rVV10 run on Hf5 S2 Se6 Te2 [P3m1, no. 156] (remark: without LO-TO splitting) finished: highest Γ-point phonon frequency = 290 cm-1
r2SCAN run on As3 Ga5 P2 [I-4m2, no. 119] (remark: without LO-TO splitting) finished: highest Γ-point phonon frequency = 364 cm-1
PET-OMAD-S (machine-learned potential) run on CrB-type tungsten monoboride (remark: without LO-TO splitting) finished: highest Γ-point phonon frequency = 637 cm-1
PET-OMAD-S (machine-learned potential) run on dicalcium cuprate [Immm, no. 71] (remark: without LO-TO splitting) finished: highest Γ-point phonon frequency = 650 cm-1; vs observed: highest zone-centre phonon = 670 cm⁻¹ (powder, FTIR transmission)
SevenNet-0+D3(BJ) (machine-learned potential) run on ThTeF2 [Pmmn] (remark: without LO-TO splitting) finished: highest Γ-point phonon frequency = 363 cm-1
r2SCAN run on Cu1 Pd3 W2 [Pmm2, no. 25], on the lattice of W2PtPd3 (remark: without LO-TO splitting) finished: highest Γ-point phonon frequency = 205 cm-1
PET-MAD-S 1.6 (machine-learned potential) run on distrontium copper trioxide [Immm, no. 71] (remark: without LO-TO splitting) finished: highest Γ-point phonon frequency = 520 cm-1
r2SCAN run on Au5BiF8 [C2/m] (remark: without LO-TO splitting) finished: highest Γ-point phonon frequency = 551 cm-1